At the EAM (force field) level, gamma-titanium monoaluminide (P4/mmm) (remark: without LO-TO splitting) shows an ω_max(Γ) of 288 1/cm.
According to GGA-PBEsol, cubic strontium difluoride (Fm-3m) (-1.5% biaxial strain in the (110) plane) (remark: without LO-TO splitting) has an ω_max(Γ) of 300 1/cm. Measurements on unstrained SrF2 (fluorite, Fm-3m) find a highest zone-centre phonon of 383 cm⁻¹ (300 K).
At the r2SCAN meta-GGA level, Ta2HfC3 (I4/mmm) (remark: without LO-TO splitting) shows an ω_max(Γ) of 650 1/cm.
According to PET-MAD-S 1.6 (machine-learned potential), CdSnS2 (P-6m2) (remark: without LO-TO splitting) has an ω_max(Γ) of 207 1/cm.
According to GGA-PBEsol, ZrTaNb2N4 (P-6m2) (remark: without LO-TO splitting) has an ω_max(Γ) of 656 1/cm.
At the GGA-PBE level, osmium(IV) oxide (OsO2) (P42/mnm) (at 5 GPa) (remark: without LO-TO splitting) shows an ω_max(Γ) of 717 1/cm. As measured, OsO2 (P42/mnm) at ambient pressure has a highest zone-centre phonon of 726 cm⁻¹ (single crystal, polarized Raman).
At the GGA-PBEsol level, zinc-blende cadmium(II) telluride (F-43m) (remark: without LO-TO splitting) shows an ω_max(Γ) of 142 1/cm. Measurements on it find a highest zone-centre phonon of 141 cm⁻¹ (Raman scattering).
According to PET-MAD-S 1.6 (machine-learned potential), CrB-type nickel monoboride (+2% biaxial strain in the (001) plane) (remark: without LO-TO splitting) has an ω_max(Γ) of 735 1/cm.
At the GGA-PBEsol level, NbTaVC2 (R3m) (remark: without LO-TO splitting) shows an ω_max(Γ) of 671 1/cm.
At the GGA-PBEsol level, Al2GaP2As (I-4m2) (remark: without LO-TO splitting) shows an ω_max(Γ) of 438 1/cm.
According to rev-vdW-DF2, SiC (P-6m2) (remark: without LO-TO splitting) has an ω_max(Γ) of 998 1/cm. When SiC (3-layer polytype, F-43m) is measured, the highest zone-centre phonon is 795 cm⁻¹ (Raman).
According to GGA-PBEsol, cubic stannous telluride (at 3 GPa) (remark: without LO-TO splitting) has an ω_max(Γ) of 60 1/cm. As measured, SnTe (rock salt, Fm-3m) at ambient pressure has a zone-centre TO phonon of 3.2 meV (4 K).
At the r2SCAN meta-GGA level, RhPtAl2 (P4/mmm) (remark: without LO-TO splitting) shows an ω_max(Γ) of 390 1/cm.
According to GGA-PBEsol, cubic VFeSb (at 8 GPa) (remark: without LO-TO splitting) has an ω_max(Γ) of 305 1/cm.
At the GGA-PBEsol level, FeAs2 (Pnnm) (-3% uniaxial strain along [100]) (remark: without LO-TO splitting) shows an ω_max(Γ) of 357 1/cm.
According to GGA-PBEsol, BaHgO2 (R-3m) (remark: without LO-TO splitting) has an ω_max(Γ) of 638 1/cm.
At the GGA-PBEsol level, wurtzite gallium monoarsenide (P63mc) (remark: without LO-TO splitting) shows an ω_max(Γ) of 264 1/cm. Experimentally, GaAs (P63mc) has a highest zone-centre phonon of 267 cm⁻¹ (nanostructure, Raman scattering at room temperature).
At the DFT-LDA level, AgSn (I41/amd) (remark: without LO-TO splitting) shows an ω_max(Γ) of 143 1/cm.
At the DFT-LDA level, LiAsCl6 (R-3) (remark: without LO-TO splitting) shows an ω_max(Γ) of 332 1/cm.
At the PET-OMat-S (machine-learned potential) level, Nb3Ru2Al (P4/mmm) (remark: without LO-TO splitting) shows an ω_max(Γ) of 289 1/cm.
According to GGA-PBEsol, calcium hexafluoroplumbate(IV) (CaPbF6) (Fm-3m) (remark: without LO-TO splitting) has an ω_max(Γ) of 564 1/cm.
At the r2SCAN meta-GGA level, B2 CuZn (+2% biaxial strain in the (111) plane, other dimensions held) (remark: without LO-TO splitting) shows an ω_max(Γ) of 203 1/cm.
At the GGA-PBEsol level, CdSb2O6 (P-31m) (remark: without LO-TO splitting) shows an ω_max(Γ) of 645 1/cm.
According to GGA-PBEsol, Pt2CuIn (P4/mmm) (on the lattice of Pt2CuAl) (remark: without LO-TO splitting) has an ω_max(Γ) of 257 1/cm.
According to GGA-PBEsol, ordered Mg0.5Cd0.5S (R3m) (remark: without LO-TO splitting) has an ω_max(Γ) of 335 1/cm.
At the vdW-DF2 level, LiGa (Fd-3m) (-3% biaxial strain in the (001) plane) (remark: without LO-TO splitting) shows an ω_max(Γ) of 295 1/cm.
At the rVV10 level, RuPtAgGa (F-43m) (remark: without LO-TO splitting) shows an ω_max(Γ) of 198 1/cm.
At the GGA-PBEsol level, NiCu (P4/mmm) (on the lattice of IrCu) (remark: without LO-TO splitting) shows an ω_max(Γ) of 192 1/cm.
At the GGA-PBEsol level, Cd3SnSe4 (P4/mmm) (remark: without LO-TO splitting) shows an ω_max(Γ) of 162 1/cm.
According to PET-OMAD-S (machine-learned potential), ordered Ta0.5Nb0.5Ag (P4/mmm) (remark: without LO-TO splitting) has an ω_max(Γ) of 200 1/cm.
At the PET-MAD-S 1.6 (machine-learned potential) level, ordered AlAs0.25Sb0.75 (P-4m2) (remark: without LO-TO splitting) shows an ω_max(Γ) of 349 1/cm.
At the GGA-PBEsol level, antifluorite sodium monoxide (remark: without LO-TO splitting) shows an ω_max(Γ) of 281 1/cm.